Relaxed structures from a DFT study of Bi on Se's site in InSe (R3m)

They can include metastable forms and reference structures, such as a clean host or a free molecule. Learned potentials proposed many of the starting structures, and made any amorphous part.

A periodic cell (BiIn24Se23, charge -1), relaxed in r2SCAN+rVV10:
48
Lattice="-8.0384 2.3205 -8.4174 -2.0096 -8.1217 -8.4174 -10.048 1.1602 8.4174" pbc="T T T"
In -10.046 -5.808 -14.109
Se -10.031 -3.471 -12.851
Bi -10.066 -5.808 -10.188
Se -5.973 -5.794 -9.697
Se -12.093 -2.289 -9.679
Se -8.006 -2.274 -9.699
In -12.01 -4.67 -8.467
In -8.094 -4.668 -8.487
In -16.1 -4.628 -8.419
In -14.065 -1.16 -8.383
In -10.052 -1.181 -8.448
In -12.073 -4.631 -5.686
In -8.013 -4.623 -5.698
In -4.032 -4.63 -5.662
In -10.047 -1.197 -5.665
In -6.029 -1.188 -5.653
In -16.051 -4.627 -5.642
In -14.051 -1.156 -5.606
Se -14.063 -5.806 -4.361
Se -10.035 -5.811 -4.434
Se -6.015 -5.804 -4.373
Se -8.031 -2.318 -4.355
Se -4.013 -2.325 -4.37
Se -10.061 1.152 -4.436
Se -6.015 1.152 -4.413
Se -16.071 -2.318 -4.348
Se -12.04 -2.327 -4.347
Se -14.06 1.166 -4.349
Se -12.039 -4.648 -1.277
Se -8.022 -4.635 -1.272
Se -14.066 -1.153 -1.275
Se -10.093 -1.211 -1.28
Se -6.016 -1.217 -1.275
Se -2.027 -1.166 -1.28
Se -16.083 2.335 -1.289
Se -12.118 2.327 -1.25
In -8.048 0.041 -0.069
In -14.051 -3.477 -0.018
In -10.033 -3.487 -0.01
In -16.073 0.016 -0.012
In -12.054 0.005 -0.011
In -4.048 0.008 -0.036
In -8.039 -0.041 2.718
In -4.054 0.012 2.746
In -10.01 -3.446 2.764
In -12.051 0.001 2.773
Se -10.05 -1.15 4.069
In -10.064 1.151 8.373

A periodic cell (BiIn24Se23, charge +1), relaxed in r2SCAN+rVV10 with forces of up to 0.11 eV/Å left:
48
Lattice="-8.0384 2.3205 -8.4174 -2.0096 -8.1217 -8.4174 -10.048 1.1602 8.4174" pbc="T T T"
In -10.066 -5.809 -14.168
Se -10.054 -3.536 -12.806
Bi -10.059 -5.816 -10.104
Se -5.926 -5.801 -9.709
Se -12.094 -2.261 -9.699
Se -7.983 -2.224 -9.691
In -8.007 -4.621 -8.553
In -12.092 -4.619 -8.519
In -10.054 -1.151 -8.462
In -16.12 -4.63 -8.411
In -14.076 -1.163 -8.386
In -12.077 -4.632 -5.699
In -8.019 -4.631 -5.733
In -10.05 -1.162 -5.661
In -16.083 -4.629 -5.615
In -4.022 -4.638 -5.636
In -18.078 -1.176 -5.619
In -14.065 -1.162 -5.607
In -6.027 -1.153 -5.625
Se -10.04 -5.802 -4.478
Se -14.061 -5.803 -4.383
Se -6.043 -5.803 -4.403
Se -12.04 -2.335 -4.378
Se -8.041 -2.338 -4.402
Se -4.015 -2.32 -4.37
Se -14.07 1.168 -4.373
Se -10.03 1.173 -4.404
Se -6.08 1.187 -4.379
Se -16.074 -2.322 -4.333
Se -12.04 -4.64 -1.319
Se -8.031 -4.64 -1.259
Se -10.097 -1.251 -1.273
Se -5.992 -1.231 -1.297
Se -2.03 -1.169 -1.337
Se -14.063 -1.148 -1.264
Se -12.149 2.323 -1.274
Se -16.074 2.351 -1.322
In -8.036 -0.058 -0.11
In -14.017 -3.473 -0.014
In -10.057 -3.535 0.005
In -12.046 0.007 -0.021
In -4.023 -0.003 -0.049
In -16.044 0.067 -0.006
In -8.029 -0.024 2.716
In -12.058 -0.004 2.771
In -4.031 -0.002 2.751
Se -10.032 -1.161 4.026
In -10.075 1.154 8.307

A periodic cell (BiIn24Se23, atomic moments summing to 0.7 μB), relaxed in r2SCAN+rVV10 with forces of up to 0.13 eV/Å left:
48
Lattice="-8.0384 2.3205 -8.4174 -2.0096 -8.1217 -8.4174 -10.048 1.1602 8.4174" pbc="T T T"
In -10.053 -5.809 -14.144
Se -10.043 -3.506 -12.827
Bi -10.071 -5.813 -10.142
Se -5.946 -5.798 -9.715
Se -12.095 -2.271 -9.693
Se -7.993 -2.243 -9.702
In -12.066 -4.636 -8.493
In -8.045 -4.641 -8.535
In -10.053 -1.164 -8.459
In -16.111 -4.63 -8.411
In -14.074 -1.161 -8.387
In -12.073 -4.632 -5.691
In -8.017 -4.626 -5.727
In -4.027 -4.634 -5.651
In -10.049 -1.178 -5.665
In -16.066 -4.628 -5.623
In -14.058 -1.157 -5.608
In -6.026 -1.172 -5.636
Se -10.034 -5.806 -4.459
Se -14.059 -5.804 -4.37
Se -6.032 -5.804 -4.394
Se -12.041 -2.33 -4.365
Se -8.037 -2.33 -4.383
Se -4.013 -2.324 -4.367
Se -14.065 1.171 -4.366
Se -10.043 1.164 -4.422
Se -6.049 1.169 -4.394
Se -16.069 -2.319 -4.337
Se -12.039 -4.644 -1.304
Se -8.03 -4.639 -1.266
Se -14.066 -1.151 -1.273
Se -10.1 -1.235 -1.28
Se -6.001 -1.227 -1.295
Se -2.028 -1.167 -1.315
Se -16.075 2.343 -1.308
Se -12.14 2.324 -1.266
In -8.042 -0.021 -0.097
In -4.034 0.004 -0.051
In -14.034 -3.476 -0.021
In -10.047 -3.513 0
In -16.058 0.042 -0.009
In -12.053 0.005 -0.017
In -8.033 -0.028 2.712
In -4.04 0.006 2.743
In -10.024 -3.473 2.786
In -12.055 -0.002 2.773
Se -10.036 -1.154 4.045
In -10.067 1.152 8.333

A periodic cell (BiIn24Se23, charge -1), relaxed in r2SCAN+rVV10:
48
Lattice="-8.0384 2.3205 -8.4174 -2.0096 -8.1217 -8.4174 -10.048 1.1602 8.4174" pbc="T T T"
In -10.061 -5.81 -14.079
Se -10.022 -3.502 -12.813
Se -10.048 -5.807 -9.667
Se -6.036 -5.792 -9.722
Se -12.04 -2.324 -9.742
Se -8.044 -2.325 -9.747
In -16.065 -4.657 -8.46
In -10.041 -1.168 -8.455
In -12.088 -4.639 -8.414
In -8.029 -4.621 -8.393
In -4.05 -4.628 -8.428
In -6.043 -1.216 -8.43
In -16.087 -4.637 -5.686
In -3.993 -4.636 -5.654
In -10.044 -1.167 -5.664
In -6.012 -1.164 -5.656
In -14.056 -1.136 -5.705
In -12.009 -4.673 -5.627
In -8.094 -4.647 -5.603
Se -14.123 -5.805 -4.419
Se -5.974 -5.789 -4.408
Se -16.053 -2.318 -4.428
Se -12.082 -2.283 -4.429
Se -8.007 -2.253 -4.382
Se -3.993 -2.312 -4.393
Se -14.034 1.122 -4.395
Se -10.055 1.162 -4.405
Se -6.03 1.172 -4.41
Bi -10.05 -5.806 -3.895
Se -12.088 -4.634 -1.28
Se -8.01 -4.639 -1.293
Se -14.076 -1.168 -1.313
Se -10.052 -1.163 -1.326
Se -2.018 -1.159 -1.307
Se -6.019 -1.148 -1.339
Se -16.092 2.28 -1.264
Se -12.065 2.313 -1.34
In -5.99 -3.457 -0.056
In -12.059 -0.001 -0.052
In -10.047 -3.474 -0.047
In -8.035 -0.035 0.011
In -4.033 0.008 -0.035
In -0.019 -0.008 -0.022
In -10.043 -3.508 2.729
In -12.042 0.006 2.735
In -4.035 0.013 2.755
In -8.028 0.06 2.799
Se -10.069 -1.22 3.986

A periodic cell (BiIn24Se23, charge +1), relaxed in r2SCAN+rVV10 with forces of up to 0.13 eV/Å left:
48
Lattice="-8.0384 2.3205 -8.4174 -2.0096 -8.1217 -8.4174 -10.048 1.1602 8.4174" pbc="T T T"
In -10.072 -5.825 -14.043
Se -10.034 -3.521 -12.779
Se -6.039 -5.786 -9.693
Se -12.043 -2.323 -9.727
Se -8.04 -2.32 -9.695
Se -10.052 -5.794 -9.624
In -16.063 -4.645 -8.433
In -12.092 -4.618 -8.395
In -8.03 -4.623 -8.39
In -10.057 -1.146 -8.442
In -8.063 2.303 -8.419
In -3.958 -4.649 -5.665
In -18.095 -1.231 -5.661
In -14.072 -1.162 -5.694
In -5.995 -1.113 -5.667
In -16.095 -4.634 -5.649
In -12.085 -4.632 -5.58
In -8.01 -4.596 -5.57
In -10.064 -1.153 -5.641
Se -14.145 -5.816 -4.373
Se -5.943 -5.793 -4.406
Se -16.058 -2.321 -4.395
Se -12.093 -2.267 -4.386
Se -4.02 -2.329 -4.407
Se -7.991 -2.224 -4.397
Se -14.037 1.102 -4.391
Se -10.064 1.158 -4.362
Se -6.035 1.179 -4.372
Bi -10.047 -5.804 -3.987
Se -12.03 -4.67 -1.302
Se -8.032 -4.649 -1.293
Se -14.057 -1.16 -1.304
Se -10.037 -1.165 -1.284
Se -2.012 -1.156 -1.313
Se -6.029 -1.136 -1.295
Se -16.083 2.343 -1.282
Se -12.055 2.326 -1.3
In -6.003 -3.465 -0.058
In -14.055 -3.478 -0.047
In -10.041 -3.486 -0.026
In -16.067 -0.006 -0.043
In -12.054 0.004 -0.031
In -8.038 -0.015 0.019
In -4.01 0.004 -0.022
In -12.048 0.001 2.77
In -8.053 -0.032 2.842
In -4.028 0.001 2.775
Se -10.09 -1.262 4.014

A periodic cell (BiIn24Se23, atomic moments summing to 0.7 μB), relaxed in r2SCAN+rVV10 with forces of up to 0.11 eV/Å left:
48
Lattice="-8.0384 2.3205 -8.4174 -2.0096 -8.1217 -8.4174 -10.048 1.1602 8.4174" pbc="T T T"
In -10.065 -5.818 -14.065
Se -10.026 -3.514 -12.797
Se -6.039 -5.789 -9.705
Se -12.041 -2.326 -9.734
Se -8.042 -2.323 -9.718
Se -10.05 -5.8 -9.64
In -16.064 -4.655 -8.45
In -12.093 -4.628 -8.401
In -8.03 -4.622 -8.389
In -10.05 -1.158 -8.448
In -6.03 -1.192 -8.444
In -16.091 -4.634 -5.672
In -3.971 -4.643 -5.661
In -10.054 -1.154 -5.655
In -14.064 -1.15 -5.704
In -6.002 -1.135 -5.662
In -12.049 -4.651 -5.602
In -8.048 -4.616 -5.586
Se -14.136 -5.81 -4.398
Se -5.956 -5.791 -4.409
Se -16.053 -2.319 -4.415
Se -12.087 -2.273 -4.412
Se -4.006 -2.321 -4.402
Se -7.999 -2.235 -4.392
Se -14.034 1.112 -4.395
Se -10.057 1.164 -4.385
Se -6.031 1.178 -4.393
Bi -10.046 -5.807 -3.947
Se -12.057 -4.655 -1.294
Se -8.022 -4.647 -1.294
Se -14.065 -1.166 -1.308
Se -10.044 -1.166 -1.303
Se -2.015 -1.159 -1.31
Se -6.025 -1.14 -1.313
Se -16.089 2.308 -1.274
Se -12.058 2.317 -1.32
In -5.996 -3.463 -0.06
In -14.074 -3.475 -0.03
In -10.044 -3.483 -0.037
In -12.057 0 -0.041
In -8.038 -0.025 0.015
In -4.019 0.006 -0.028
In -0.022 -0.015 -0.014
In -10.049 -3.534 2.74
In -12.044 0.003 2.752
In -8.039 0.008 2.82
In -4.03 0.008 2.764
Se -10.077 -1.245 3.995

A periodic cell (BiIn64Se63, charge +1), relaxed in r2SCAN+rVV10:
128
Lattice="-16.0767 0 0 -8.0384 -13.9229 0 -8.0384 -4.641 16.8348" pbc="T T T"
In -24.104 -13.928 2.765
In -20.098 -13.924 2.757
In -16.072 -13.924 2.757
In -12.044 -13.927 2.755
In -22.104 -10.446 2.759
In -18.099 -10.442 2.785
In -14.052 -10.443 2.788
In -10.035 -10.447 2.758
In -12.05 -6.953 2.762
In -8.035 -6.956 2.769
In -20.105 -6.947 2.765
In -16.077 -6.943 2.786
In -18.082 -3.482 2.759
In -14.062 -3.479 2.761
In -10.039 -3.486 2.765
In -6.026 -3.485 2.765
Se -20.103 -11.611 4.043
Se -16.075 -11.606 4.024
Se -12.043 -11.611 4.037
Se -8.034 -11.609 4.04
Se -18.094 -8.115 4.028
Se -14.061 -8.117 4.03
Se -10.049 -8.131 4.03
Se -6.028 -8.128 4.034
Se -16.073 -4.628 4.047
Se -12.054 -4.64 4.037
Se -8.033 -4.641 4.047
Se -4.015 -4.634 4.043
Se -14.061 -1.163 4.044
Se -10.045 -1.157 4.024
Se -6.02 -1.155 4.024
Se -2.003 -1.162 4.037
Se -20.099 -13.93 7.137
Se -16.081 -13.937 7.064
Se -12.056 -13.929 7.147
Se -22.111 -10.454 7.146
Se -18.087 -10.443 7.085
Se -14.078 -10.44 7.081
Se -20.108 -6.959 7.078
Se -16.081 -6.96 7.085
Se -12.054 -6.96 7.079
Se -8.046 -6.97 7.12
Se -18.09 -3.476 7.126
Se -14.064 -3.48 7.131
Se -10.057 -3.48 7.12
Se -6.032 -3.479 7.121
Se -10.049 -10.453 7.154
Se -24.108 -13.937 7.286
In -16.083 -16.233 8.387
In -18.059 -12.758 8.358
In -14.103 -12.755 8.355
In -10.083 -12.752 8.438
In -22.052 -12.745 8.449
In -20.077 -9.264 8.365
In -16.082 -9.275 8.364
In -12.087 -9.264 8.364
In -8.035 -9.271 8.411
In -18.096 -5.82 8.362
In -14.065 -5.824 8.365
In -10.06 -5.803 8.387
In -6.027 -5.806 8.385
In -16.077 -2.399 8.447
In -12.053 -2.329 8.411
In -4.029 -2.339 8.411
In -18.024 -12.749 11.144
In -14.142 -12.746 11.14
In -20.056 -9.234 11.149
In -12.106 -9.233 11.148
In -18.108 -5.844 11.148
In -28.142 -16.256 11.203
In -20.081 -16.253 11.203
In -16.076 -16.237 11.179
In -24.11 -9.267 11.201
In -16.082 -9.269 11.157
In -22.1 -5.8 11.177
In -14.054 -5.843 11.15
In -10.048 -5.8 11.179
In -24.114 -16.37 11.264
In -26.248 -12.702 11.273
In -21.984 -12.707 11.277
Se -12.182 -13.918 12.443
Se -18.079 -10.438 12.429
Se -14.084 -10.436 12.428
Se -10.108 -10.349 12.443
Se -16.082 -6.96 12.434
Se -19.973 -13.927 12.457
Se -16.079 -13.929 12.469
Se -22.048 -10.348 12.454
Se -20.103 -6.955 12.464
Se -12.056 -6.955 12.459
Se -8.036 -6.944 12.456
Se -18.141 -3.575 12.467
Se -14.013 -3.572 12.464
Se -10.029 -3.491 12.46
Se -6.044 -3.488 12.457
Bi -24.117 -13.926 12.695
Se -16.07 -16.256 15.528
Se -28.13 -16.247 15.526
Se -20.097 -16.244 15.534
Se -18.082 -12.769 15.535
Se -14.072 -12.768 15.535
Se -24.111 -9.292 15.529
Se -20.09 -9.285 15.526
Se -16.075 -9.289 15.526
Se -12.06 -9.282 15.523
Se -22.101 -5.809 15.525
Se -18.084 -5.811 15.53
Se -14.062 -5.808 15.531
Se -10.038 -5.807 15.531
Se -24.116 -16.209 15.55
Se -26.117 -12.772 15.559
Se -22.128 -12.779 15.558
In -26.149 -15.09 16.83
In -22.085 -15.093 16.831
In -18.072 -15.09 16.798
In -14.066 -15.09 16.801
In -24.121 -11.585 16.831
In -20.077 -11.593 16.798
In -16.075 -11.6 16.811
In -12.081 -11.587 16.804
In -22.098 -8.125 16.802
In -18.078 -8.133 16.808
In -14.069 -8.134 16.807
In -10.047 -8.129 16.801
In -16.073 -4.662 16.789
In -12.047 -4.65 16.797
In -24.104 -4.65 16.805
In -20.095 -4.648 16.799

A periodic cell (BiIn64Se63, atomic moments summing to 0.7 μB), relaxed in r2SCAN+rVV10:
128
Lattice="-16.0767 0 0 -8.0384 -13.9229 0 -8.0384 -4.641 16.8348" pbc="T T T"
In -18.103 -10.452 0.002
In -14.056 -10.453 0.002
In -16.081 -6.954 0.001
In -24.11 -13.926 2.766
In -20.098 -13.925 2.766
In -16.075 -13.928 2.777
In -12.052 -13.925 2.765
In -22.106 -10.447 2.768
In -18.093 -10.445 2.786
In -14.059 -10.447 2.787
In -10.042 -10.448 2.767
In -20.105 -6.955 2.785
In -16.077 -6.955 2.786
In -12.051 -6.958 2.778
In -8.037 -6.961 2.776
In -18.085 -3.483 2.768
In -14.064 -3.482 2.767
In -10.044 -3.486 2.772
In -6.028 -3.486 2.774
Se -20.102 -11.61 4.047
Se -16.076 -11.607 4.041
Se -12.049 -11.61 4.045
Se -8.037 -11.61 4.044
Se -18.09 -8.122 4.043
Se -14.064 -8.123 4.041
Se -10.046 -8.132 4.043
Se -6.033 -8.132 4.047
Se -16.075 -4.635 4.047
Se -12.057 -4.64 4.046
Se -14.067 -1.163 4.042
Se -10.052 -1.163 4.039
Se -6.022 -1.162 4.04
Se -2.005 -1.162 4.039
Se -8.037 -4.643 4.052
Se -4.016 -4.636 4.051
Se -20.101 -13.93 7.122
Se -16.079 -13.936 7.084
Se -12.055 -13.931 7.126
Se -22.113 -10.45 7.127
Se -10.047 -10.451 7.133
Se -18.087 -10.444 7.095
Se -14.072 -10.443 7.09
Se -20.107 -6.959 7.088
Se -16.08 -6.963 7.092
Se -12.053 -6.962 7.092
Se -8.043 -6.97 7.126
Se -18.091 -3.476 7.114
Se -14.065 -3.48 7.119
Se -10.055 -3.482 7.128
Se -6.03 -3.482 7.128
Se -24.111 -13.931 7.256
In -18.076 -12.765 8.363
In -14.082 -12.762 8.361
In -10.082 -12.751 8.444
In -20.092 -9.273 8.365
In -16.078 -9.28 8.369
In -12.07 -9.275 8.369
In -8.038 -9.285 8.408
In -18.093 -5.807 8.362
In -14.065 -5.811 8.367
In -10.055 -5.805 8.392
In -6.028 -5.808 8.39
In -16.078 -2.381 8.449
In -12.062 -2.321 8.407
In -8.043 -2.315 8.392
In -4.018 -2.327 8.405
In -22.061 -12.744 8.454
In -18.047 -12.756 11.146
In -14.113 -12.754 11.144
In -20.072 -9.25 11.148
In -18.101 -5.829 11.146
In -28.129 -16.245 11.195
In -20.097 -16.242 11.197
In -16.078 -16.235 11.18
In -24.112 -9.287 11.197
In -16.076 -9.275 11.156
In -12.084 -9.251 11.151
In -22.101 -5.806 11.178
In -14.055 -5.825 11.15
In -10.051 -5.804 11.18
In -24.115 -16.302 11.252
In -26.202 -12.729 11.255
In -22.036 -12.732 11.261
Se -18.079 -10.439 12.424
Se -14.077 -10.439 12.427
Se -16.078 -6.963 12.427
Se -8.038 -6.956 12.449
Se -10.039 -3.488 12.449
Se -6.038 -3.487 12.445
Se -19.995 -13.923 12.459
Se -16.078 -13.921 12.457
Se -12.161 -13.92 12.452
Se -22.053 -10.363 12.457
Se -10.099 -10.368 12.452
Se -20.094 -6.961 12.453
Se -12.062 -6.961 12.452
Se -18.129 -3.562 12.457
Se -14.025 -3.556 12.46
Bi -24.119 -13.916 12.776
Se -16.076 -16.253 15.539
Se -28.133 -16.249 15.54
Se -20.101 -16.247 15.542
Se -18.085 -12.767 15.547
Se -14.074 -12.767 15.549
Se -24.116 -9.293 15.542
Se -20.092 -9.288 15.541
Se -16.077 -9.29 15.542
Se -12.065 -9.289 15.543
Se -22.105 -5.811 15.539
Se -18.086 -5.813 15.545
Se -14.069 -5.812 15.544
Se -10.048 -5.81 15.542
Se -24.118 -16.241 15.569
Se -26.133 -12.767 15.574
Se -22.111 -12.77 15.572
In -18.083 -15.09 16.811
In -14.069 -15.091 16.813
In -20.079 -11.597 16.823
In -16.079 -11.604 16.823
In -12.081 -11.595 16.831
In -22.103 -8.129 16.812
In -18.083 -8.132 16.819
In -14.07 -8.131 16.82
In -10.051 -8.131 16.812
In -16.077 -4.667 16.82
In -20.097 -4.649 16.811
In -12.057 -4.648 16.81
In -8.036 -4.649 16.812

A periodic cell (BiIn64Se63, charge -1), relaxed in r2SCAN+rVV10:
128
Lattice="-16.0767 0 0 -8.0384 -13.9229 0 -8.0384 -4.641 16.8348" pbc="T T T"
In -18.103 -10.457 0.005
In -14.061 -10.457 0.003
In -16.083 -6.955 0.002
In -12.034 -6.952 0.019
In -4.05 -6.953 0.024
In -8.046 -0.039 0.026
In -24.116 -13.925 2.772
In -20.101 -13.927 2.772
In -16.08 -13.949 2.801
In -12.059 -13.927 2.771
In -22.109 -10.447 2.772
In -18.094 -10.448 2.782
In -14.065 -10.448 2.78
In -10.047 -10.447 2.771
In -20.114 -6.956 2.799
In -16.078 -6.962 2.78
In -12.042 -6.955 2.795
In -8.041 -6.963 2.777
In -18.088 -3.483 2.77
In -14.067 -3.482 2.77
In -10.048 -3.486 2.778
In -6.031 -3.485 2.778
Se -20.103 -11.609 4.047
Se -16.079 -11.612 4.042
Se -12.055 -11.608 4.045
Se -8.04 -11.609 4.044
Se -18.091 -8.123 4.044
Se -14.064 -8.124 4.041
Se -16.078 -4.641 4.043
Se -14.072 -1.164 4.043
Se -2.009 -1.163 4.041
Se -10.04 -8.134 4.055
Se -6.043 -8.134 4.056
Se -12.061 -4.633 4.056
Se -8.039 -4.645 4.052
Se -4.019 -4.632 4.056
Se -10.065 -1.171 4.057
Se -6.018 -1.17 4.058
Se -20.105 -13.928 7.114
Se -16.08 -13.931 7.103
Se -12.055 -13.929 7.107
Se -22.116 -10.445 7.111
Se -18.088 -10.442 7.107
Se -14.071 -10.443 7.099
Se -10.044 -10.446 7.113
Se -20.105 -6.96 7.103
Se -16.076 -6.963 7.101
Se -12.054 -6.96 7.105
Se -8.044 -6.963 7.131
Se -18.089 -3.476 7.109
Se -14.066 -3.476 7.111
Se -10.052 -3.482 7.132
Se -6.034 -3.484 7.131
Se -24.114 -13.922 7.194
In -18.094 -12.77 8.372
In -14.064 -12.768 8.367
In -20.108 -9.283 8.371
In -16.076 -9.281 8.376
In -12.055 -9.286 8.371
In -8.04 -9.293 8.401
In -18.089 -5.797 8.367
In -14.066 -5.795 8.372
In -10.055 -5.804 8.398
In -6.029 -5.807 8.395
In -12.069 -2.315 8.402
In -8.043 -2.317 8.396
In -4.012 -2.317 8.395
In -10.073 -12.753 8.452
In -22.084 -12.747 8.458
In -16.076 -2.348 8.451
In -18.073 -12.764 11.149
In -14.081 -12.766 11.145
In -20.093 -9.267 11.149
In -12.063 -9.268 11.149
In -18.096 -5.81 11.145
In -14.058 -5.812 11.15
In -28.12 -16.236 11.179
In -24.116 -16.183 11.234
In -20.112 -16.23 11.187
In -16.079 -16.233 11.178
In -26.072 -12.794 11.235
In -22.16 -12.791 11.241
In -24.116 -9.299 11.186
In -16.073 -9.28 11.158
In -22.099 -5.808 11.177
In -10.056 -5.804 11.18
Se -20.034 -13.911 12.438
Se -16.077 -13.914 12.442
Se -12.121 -13.917 12.43
Se -22.068 -10.391 12.437
Se -18.084 -10.439 12.418
Se -14.069 -10.444 12.42
Se -10.088 -10.394 12.432
Se -20.089 -6.964 12.441
Se -16.079 -6.962 12.421
Se -12.065 -6.966 12.444
Se -8.04 -6.96 12.437
Se -18.111 -3.538 12.432
Se -14.043 -3.539 12.433
Se -10.048 -3.481 12.437
Se -6.032 -3.482 12.432
Bi -24.118 -13.926 12.946
Se -28.139 -16.25 15.549
Se -20.1 -16.25 15.548
Se -24.119 -9.288 15.547
Se -24.121 -16.28 15.6
Se -16.081 -16.247 15.554
Se -26.154 -12.758 15.599
Se -22.086 -12.756 15.6
Se -18.087 -12.762 15.555
Se -14.071 -12.763 15.558
Se -20.092 -9.291 15.555
Se -16.08 -9.288 15.56
Se -12.068 -9.293 15.555
Se -22.108 -5.809 15.555
Se -18.086 -5.812 15.558
Se -14.079 -5.812 15.56
Se -10.054 -5.809 15.556
In -18.093 -15.085 16.821
In -14.07 -15.086 16.822
In -16.08 -11.608 16.83
In -22.106 -8.132 16.821
In -18.09 -8.129 16.83
In -14.069 -8.129 16.83
In -10.055 -8.134 16.821
In -20.096 -4.647 16.823
In -12.068 -4.647 16.822
In -8.042 -4.646 16.824

A periodic cell (BiIn24Se23, charge +1), relaxed in HSE06:
48
Lattice="-8.0384 2.3205 -8.4174 -2.0096 -8.1217 -8.4174 -10.048 1.1602 8.4174" pbc="T T T"
In -10.075 -5.824 -14.046
Se -10.034 -3.517 -12.797
Se -6.035 -5.789 -9.666
Se -12.042 -2.327 -9.707
Se -8.042 -2.321 -9.666
Se -10.055 -5.791 -9.602
In -16.068 -4.643 -8.434
In -12.093 -4.619 -8.393
In -8.032 -4.628 -8.386
In -10.06 -1.14 -8.437
In -8.061 2.303 -8.419
In -16.098 -4.636 -5.651
In -3.959 -4.65 -5.669
In -18.093 -1.226 -5.658
In -14.067 -1.16 -5.696
In -5.991 -1.108 -5.672
In -12.097 -4.627 -5.575
In -7.993 -4.591 -5.561
In -10.064 -1.157 -5.641
Se -14.144 -5.813 -4.384
Se -5.941 -5.793 -4.412
Se -16.053 -2.321 -4.416
Se -12.092 -2.269 -4.397
Se -4.017 -2.329 -4.426
Se -7.985 -2.223 -4.413
Se -14.035 1.107 -4.404
Se -10.065 1.154 -4.38
Se -6.037 1.179 -4.388
Bi -10.047 -5.81 -4.044
Se -12.019 -4.684 -1.305
Se -8.048 -4.655 -1.292
Se -14.061 -1.159 -1.286
Se -10.036 -1.168 -1.257
Se -2.01 -1.153 -1.301
Se -6.035 -1.14 -1.272
Se -12.056 2.326 -1.28
Se -16.084 2.363 -1.287
In -14.038 -3.483 -0.051
In -6.014 -3.477 -0.061
In -10.046 -3.496 -0.023
In -16.067 0.016 -0.049
In -12.058 0.004 -0.026
In -8.039 -0.011 0.021
In -4.009 -0.003 -0.017
In -12.047 0.004 2.771
In -8.055 -0.05 2.847
In -4.026 0.004 2.775
Se -10.092 -1.258 4.008

A periodic cell (BiIn24Se23, net moment 1 μB), relaxed in HSE06:
48
Lattice="-8.0384 2.3205 -8.4174 -2.0096 -8.1217 -8.4174 -10.048 1.1602 8.4174" pbc="T T T"
In -10.069 -5.817 -14.065
Se -10.027 -3.508 -12.814
Se -6.034 -5.79 -9.682
Se -12.043 -2.326 -9.716
Se -8.042 -2.324 -9.693
Se -10.054 -5.799 -9.62
In -16.07 -4.649 -8.45
In -12.095 -4.628 -8.4
In -8.031 -4.627 -8.387
In -10.053 -1.152 -8.445
In -16.088 -4.64 -5.672
In -3.975 -4.644 -5.664
In -10.053 -1.161 -5.654
In -14.057 -1.149 -5.703
In -6 -1.134 -5.666
In -12.054 -4.647 -5.598
In -8.034 -4.61 -5.58
Se -14.13 -5.811 -4.407
Se -5.956 -5.789 -4.414
Se -16.051 -2.32 -4.437
Se -12.083 -2.276 -4.419
Se -4.005 -2.322 -4.417
Se -7.995 -2.235 -4.402
Se -14.033 1.116 -4.409
Se -10.059 1.157 -4.4
Se -6.033 1.177 -4.409
Bi -10.044 -5.809 -3.996
Se -12.048 -4.667 -1.294
Se -8.034 -4.651 -1.296
Se -14.07 -1.166 -1.293
Se -10.043 -1.17 -1.28
Se -2.014 -1.156 -1.299
Se -6.028 -1.146 -1.296
Se -16.089 2.325 -1.277
Se -12.062 2.32 -1.3
In -6.009 -3.472 -0.061
In -14.059 -3.48 -0.033
In -10.047 -3.493 -0.037
In -16.077 -0.013 -0.031
In -12.06 -0.001 -0.039
In -8.037 -0.024 0.015
In -4.02 0.001 -0.025
In -0.02 -0.016 -0.014
In -10.049 -3.525 2.742
In -12.045 0.005 2.752
In -8.043 -0.006 2.823
In -4.027 0.012 2.765
Se -10.081 -1.238 3.992

A periodic cell (BiIn24Se23, charge -1), relaxed in HSE06:
48
Lattice="-8.0384 2.3205 -8.4174 -2.0096 -8.1217 -8.4174 -10.048 1.1602 8.4174" pbc="T T T"
In -10.064 -5.811 -14.081
Se -10.022 -3.5 -12.834
Se -6.034 -5.79 -9.7
Se -12.044 -2.324 -9.723
Se -8.042 -2.324 -9.722
Se -10.05 -5.807 -9.64
In -16.072 -4.653 -8.462
In -10.044 -1.168 -8.452
In -12.091 -4.637 -8.407
In -8.029 -4.622 -8.387
In -4.039 -4.633 -8.429
In -6.04 -1.204 -8.43
In -16.08 -4.642 -5.689
In -3.996 -4.636 -5.656
In -10.041 -1.168 -5.666
In -6.016 -1.165 -5.658
In -14.048 -1.132 -5.705
In -11.997 -4.68 -5.623
In -8.099 -4.652 -5.598
Se -16.052 -2.316 -4.457
Se -14.113 -5.807 -4.435
Se -5.977 -5.789 -4.421
Se -12.076 -2.29 -4.448
Se -8.008 -2.26 -4.397
Se -3.993 -2.312 -4.412
Se -14.037 1.13 -4.412
Se -10.058 1.16 -4.423
Se -6.03 1.173 -4.431
Bi -10.05 -5.809 -3.921
Se -12.081 -4.64 -1.273
Se -8.017 -4.642 -1.29
Se -14.079 -1.17 -1.296
Se -10.053 -1.167 -1.304
Se -6.021 -1.152 -1.318
Se -2.016 -1.159 -1.288
Se -16.094 2.288 -1.258
Se -12.068 2.316 -1.318
In -6.001 -3.464 -0.056
In -12.062 -0.001 -0.051
In -10.046 -3.482 -0.048
In -8.035 -0.037 0.015
In -4.032 0.007 -0.033
In -0.017 -0.007 -0.023
In -10.045 -3.497 2.727
In -12.041 0.007 2.733
In -4.035 0.016 2.755
In -8.028 0.068 2.801
Se -10.066 -1.21 3.973
